{"compound": "RhBO3", "space_group": "P6322", "method": "hybrid DFT (HSE06)", "calculated least direct gap [eV]": 3.04}
{"compound": "lutetium magnesium gold sulfide (LuMgAuS3)", "space_group": "R3m", "method": "HSEsol", "calculated least direct gap [eV]": 3.91, "calculated band gap with spin-orbit coupling [eV]": 3.09, "density [g/cm³]": 5.68, "energy above competing phases [meV/atom]": 28}
{"compound": "AlTaSiO6", "space_group": "P42nm", "method": "hybrid DFT (HSE06)", "calculated least direct gap [eV]": 4.16, "density [g/cm³]": 6.52, "energy above competing phases [meV/atom]": 125}
{"compound": "BaSe2", "space_group": "C2221", "method": "hybrid DFT (HSE06)", "calculated least direct gap [eV]": 1.71}
{"compound": "AgInTe2 chalcopyrite", "method": "HSEsol", "calculated least direct gap [eV]": 0.96, "density [g/cm³]": 6.04, "energy above competing phases [meV/atom]": -51, "experiment": "smallest direct gap = 1.12 eV (300 K, absorption), density = 6.05 g/cm³ (chalcopyrite, 298 K)"}
{"compound": "strontium oxide (SrO2)", "space_group": "I4/mmm", "method": "hybrid DFT (HSE06)", "calculated least direct gap [eV]": 4.68}
{"compound": "ordered MgSn0.5Ge0.5N2", "space_group": "Pmn21", "method": "hybrid DFT (HSE06)", "calculated least direct gap [eV]": 2.78, "calculated band gap with spin-orbit coupling [eV]": 2.78, "density [g/cm³]": 4.85, "energy above competing phases [meV/atom]": 19}
{"compound": "yttrium aluminum nitride (YAlN2)", "space_group": "P3121", "method": "hybrid DFT (HSE06)", "calculated least direct gap [eV]": 4.70, "calculated band gap with spin-orbit coupling [eV]": 4.46, "density [g/cm³]": 4.58, "energy above competing phases [meV/atom]": 145}
{"compound": "X2-Sc2SiO5", "method": "hybrid DFT (HSE06)", "calculated least direct gap [eV]": 6.43}
{"compound": "trirutile Ta2VO6", "method": "hybrid DFT (HSE06)", "calculated least direct gap [eV]": 1.49, "calculated band gap with spin-orbit coupling [eV]": 1.48}
{"compound": "perovskite CuSeO3", "space_group": "Pnma", "method": "r²SCAN+U", "calculated least direct gap [eV]": 2.01}
{"compound": "alpha-P3N5", "space_group": "C2/c", "method": "hybrid DFT (HSE06)", "calculated least direct gap [eV]": 5.33}
{"compound": "Li3Ta3W2Fe5Ge5", "space_group": "C2", "method": "hybrid DFT (HSE06)", "calculated least direct gap [eV]": 1.59}
{"compound": "Rb4Hf4Ge3O16", "space_group": "P-4", "method": "r²SCANh", "calculated least direct gap [eV]": 4.81, "density [g/cm³]": 4.42, "energy above competing phases [meV/atom]": 40}
{"compound": "magnesium mercury selenide (Mg2HgSe3)", "space_group": "Imm2", "method": "DFT (r2SCAN)", "calculated least direct gap [eV]": 1.68}
{"compound": "Cs2PbCdBr3Cl3", "space_group": "R3", "method": "hybrid DFT (HSE06)", "calculated least direct gap [eV]": 3.95}
{"compound": "K2HfO3", "space_group": "Pmc21", "method": "r²SCAN0", "calculated least direct gap [eV]": 5.36, "density [g/cm³]": 4.34, "energy above competing phases [meV/atom]": 94}
{"compound": "PtSn3Se2S6", "space_group": "P-3m1", "method": "HSE06+D3", "calculated least direct gap [eV]": 1.91, "density [g/cm³]": 5.90, "energy above competing phases [meV/atom]": 25}
{"compound": "TeS2O8", "space_group": "C2", "method": "hybrid DFT (HSE06)", "calculated least direct gap [eV]": 5.00, "calculated band gap with spin-orbit coupling [eV]": 4.92}
{"compound": "Al2Sn3F12", "space_group": "R3c", "method": "DFT (r2SCAN)", "calculated least direct gap [eV]": 3.87}
{"compound": "delta-TaON", "method": "hybrid DFT (HSE06)", "calculated least direct gap [eV]": 3.07, "experiment": "TaON (C2/m): smallest direct gap = 2.59 eV (powder, optical)"}
{"compound": "SnTa2O6", "space_group": "Pbcn", "method": "hybrid DFT (HSE06)", "calculated least direct gap [eV]": 3.81, "density [g/cm³]": 7.97, "energy above competing phases [meV/atom]": 75}
{"compound": "magnesium titanium nitride (Mg4TiN4)", "space_group": "P-1", "method": "hybrid DFT (HSE06)", "calculated least direct gap [eV]": 2.90}
{"compound": "MgAl4SiP6", "space_group": "P21", "method": "hybrid DFT (HSE06)", "calculated least direct gap [eV]": 2.41}
{"compound": "CuTeCl5", "space_group": "P-1", "method": "r²SCAN+U+rVV10", "calculated least direct gap [eV]": 1.93}
{"compound": "MgNi3O7", "space_group": "P63", "method": "hybrid DFT (HSE06)", "calculated least direct gap [eV]": 2.61}
{"compound": "scheelite CeGeO4", "method": "hybrid DFT (HSE06)", "calculated least direct gap [eV]": 3.43, "calculated band gap with spin-orbit coupling [eV]": 3.29, "density [g/cm³]": 6.45, "energy above competing phases [meV/atom]": 19}
{"compound": "nickel sulfide (NiS)", "space_group": "P42/m", "method": "hybrid DFT (HSE06)", "calculated least direct gap [eV]": 1.80}
{"compound": "calcium tin oxide (Ca9Sn3O2)", "space_group": "P-3m1", "method": "hybrid DFT (HSE06)", "calculated least direct gap [eV]": 0.63}
{"compound": "magnesium osmium hydride (Mg2OsH6)", "space_group": "Fm-3m", "method": "hybrid DFT (HSE06)", "calculated least direct gap [eV]": 4.66}
{"compound": "Zn3GeP2Se2", "space_group": "I-42d", "method": "hybrid DFT (HSE06)", "calculated least direct gap [eV]": 1.57, "calculated band gap with spin-orbit coupling [eV]": 1.48}
{"compound": "calcium nickel cobalt oxide (CaNiCo2O6)", "space_group": "Pnma", "method": "hybrid DFT (HSE06)", "calculated least direct gap [eV]": 1.75}